First-principles data

DFT-PBEsol predicts that In3GaGe4O14 (R-3m) has a calculated minimum direct band gap of 1.281 eV.
DD-r2SCANH predicts that Lu8O8H7F (R3m) (at 20 GPa) has a calculated minimum direct band gap of 5.168 eV.
N12 predicts that C$_{16}$H$_{8}$F$_{6}$O$_{6}$S$_{2}$ (P$\bar{1}$) (at 0.5 GPa) has a calculated minimum direct band gap of 1.957 eV.
DFT-HSE06 predicts that Cu2ZnGeSTe3 (Cm) (remark: doubtful) has a calculated minimum direct band gap of 0.673 eV.
GAM gives C$_{10}$H$_{8}$Br$_{2}$Cl$_{2}$Sb$_{2}$Pt (P$\bar{1}$) a calculated minimum direct band gap of 0.378 eV.
DD-r2SCANH gives C$_{2}$H$_{6}$Br$_{5}$SeTa (Cmc2$_{1}$) (-0.8% biaxial strain in the (100) plane) a calculated minimum direct band gap of 3.953 eV.
AM05 predicts that AuVF$_{6}$ (R$\bar{3}$) has a calculated minimum direct band gap of 1.085 eV.
GLLB-SC predicts that Ag$_{2}$CdZn$_{3}$Ga$_{2}$S$_{8}$ (P1) has a calculated minimum direct band gap of 2.840 eV.
PBE0 predicts that RbPaF$_{6}$ (Cmme) (at 5 GPa) has a calculated minimum direct band gap of 7.195 eV.
DFT-HSE06 gives Be$_{2}$Zn$_{3}$S$_{4}$Te (R3m) a calculated minimum direct band gap of 2.374 eV and an optical transition energy (median) of 7.201 eV.
vdW-DF gives zinc thioaluminate (P$\bar{3}$m1) a calculated minimum direct band gap of 1.346 eV.
GW (G0W0 from HSE06) gives beta-indium monoselenide (+2% uniaxial strain along [0001], other dimensions held) a calculated minimum direct band gap of 1.690 eV. Experiment gives unstrained InSe (P63/mmc) a band gap of 1.34 eV (12 K, photoluminescence).
HSEsol gives Mg$_{7}$S$_{5}$Se$_{2}$ (R$\bar{3}$m) a calculated minimum direct band gap of 3.788 eV.
DFT-HSE06 predicts that PbMgSe$_{2}$ (Pmc2$_{1}$) has a calculated minimum direct band gap of 2.732 eV.
rev-vdW-DF2 predicts that ReMoVSe5Te (Cm) (+5.4% shear strain between [010] and [100]) has a calculated minimum direct band gap of 0.801 eV.
TPSSh predicts that In$_{5}$AlAs$_{2}$P$_{4}$ (P1) has a calculated minimum direct band gap of 1.426 eV.